Calculated properties

1. NbO₆RuSr₂ (I4/m): GGA-PBE unit-cell edge length a 5.645 Å, unit-cell parameter c 8.045 Å, mass density 6.026 g/cm^3, mean NN distance 2.132 Å, shortest Nb–X distance (X in the first shell) 1.993 Å, longest Nb–X distance (X = first-shell neighbor) 1.993 Å
2. α-AlCl₄Cu: HSE06 hybrid DFT calculated band-gap energy 4.52 eV; vs observed: optical gap = 4.3 eV (powder, diffuse reflectance edge)
3. Ge₃Si (Pmn2₁), +1.5% uniaxial deformation along [001], cell otherwise fixed: GFN1-xTB (tight binding) (remark: doubtful: so small a gap may close between the k-points) calculated band-gap energy 0.05 eV
4. Si₂Sn (Imm2): r2SCAN meta-GGA volume per atom 24.6 Å³/atom
5. KO₂STa (P4/mmm), P = 5 GPa: GGA-PBE volume change -3.414 %
6. t-HfO₂, -1.5% [001] uniaxial strain: GGA-PBEsol average lateral strain 0.172 %
7. CdSSeZn (P6̄m2): DFT-LDA calculated direct band gap 0.426 eV; vs observed: Cd0.5Zn0.5S0.5Se0.5 (wurtzite, P63mc): band gap = 2.45 eV (film, 300 K, optical transmission)
8. Ti3C2Ge (P63/mmc), +1.5% biaxial strain in the (0001) plane: r2SCAN meta-GGA volume per atom 12.5 Å³/atom
9. AlInO₂Ti₄ (P6̄m2), (101̄0)-plane biaxial strain: -0.8%: PBEsol+U mean density of states in a window of roughly ±0.2 eV centred on EF 0.637 states/eV per atom
10. BaGeMn (P4/nmm): CHGNet 0.3.0 (machine-learned potential) volume per atom 30.5 Å³/atom; vs observed: volume = 26.93 Å³/atom (diffraction)
11. Ta2W3 (Fmmm): PW91 mean density of states in a window of roughly ±0.2 eV centred on EF 0.538 states/eV per atom
12. cubic BaZrO3 (Pm-3m): GGA-PBE volume per atom 15.2 Å³/atom; vs observed: volume = 14.73 Å³/atom (diffraction)
13. ClINa₂ (R3̄m): PET-OMat-S (machine-learned potential) enthalpy of formation -1.64 eV atom⁻¹
14. AlB2-type B₂V (P6/mmm): GGA-PBEsol mean density of states in a window of roughly ±0.2 eV centred on EF 0.393 states/eV per atom, average Fermi velocity 5.011 10⁵ m/s, isotropic shear modulus μ (Hill approximation) 256.9 GPa, Hill Young's modulus EH 599.3 GPa, second-order elastic constant C11 713.7 GPa, second-order elastic constant C12 125.1 GPa; vs observed: Young's modulus = 510 GPa
15. L12 Al₃Li, +1.5% [111] uniaxial strain: GGA-PBEsol mean density of states in a window of roughly ±0.2 eV centred on EF 0.318 states/eV per atom, average Fermi velocity 11.85 10⁵ m/s, energy difference ΔE with respect to the unstrained lattice 0.947 meV per atom, tension-positive uniaxial stress 1.428 GPa
16. GeTa (F4̄3m): MACE-MPA-0 (machine-learned potential) volume per atom 24.2 Å³/atom